formula  symmetry  system  functional  remark  result  experiment
ZrN  P63/mmc  ε_[0001] = +0.5%, uniaxial  SevenNet-l3i5 (machine-learned potential)  without LO-TO splitting  highest-frequency Γ mode without LO–TO splitting 731 cm^-1  -
SnHfPb2O6  Amm2  -  PBE  -  theoretical band gap Eg 2.38 eV  -
TaVO5  P2/m  at 15 GPa  PBEsol  -  volume per atom 10.7 Å³ per atom  TaVO5 (Pnma) at ambient pressure: volume 16.19 Å³/atom (diffraction)
PtS2  P-3m1  -  GFN1-xTB (tight binding)  -  volume per atom 16.1 Å³ per atom  volume 18.26 Å³/atom (diffraction)
GaV3Ti3Ge  R3  -  PBEsol  -  enthalpy of formation -0.32 eV per atom  -
RbLiTa2O6  Amm2  -  revPBE  -  me* 0.54 m0  -
Pb2OS  P-4m2  -  LAK  doubtful: it includes the strain energy of another functional's geometry  enthalpy of formation -0.70 eV per atom  -
ScInO3  R32  -  revPBE  -  me* 0.36 m0  -
TaPb2ScO6  Pmm2  ε_[100] = -3%, uniaxial  PBE  -  E(ε) − E(0) 6.086 meV/atom; longitudinal stress in uniaxial tension (+) or compression (−) -3.692 GPa  -
wurtzite CuCl  P63mc  -0.5% (0001) biaxial strain  PW91  -  E(ε) − E(0) 0.123 meV/atom; average of the two in-plane principal stresses (tension taken as positive) -0.283 GPa  -
MgZnSiO4  I212121  +4.5% shear strain between [010] and [100]  HSE06@PBE  -  theoretical band gap Eg 5.27 eV  -
Sn3TiS8  R-3m  -  PET-OMat-S (machine-learned potential)  -  lowest zone-centre optic mode frequency (negative when imaginary) 35.59 cm^-1  -
Sn3GeO8  Pmmm  -1.5% biaxial strain in the (001) plane  PBEsol  -  volume per atom 11.3 Å³ per atom  -
KAlO2  Fd-3m  on the lattice of RbAlO2  HSE06@PBE  -  theoretical band gap Eg 4.43 eV  -
chalcopyrite CuGaSe2  I-42d  +1% uniaxial strain along [001]  PBEsol+D3(BJ)  -  E(ε) − E(0) 0.337 meV/atom; longitudinal stress in uniaxial tension (+) or compression (−) 0.500 GPa  -
As2Se3  -  sheet  PBE  -  conduction band minimum below the vacuum level 4.74 eV  -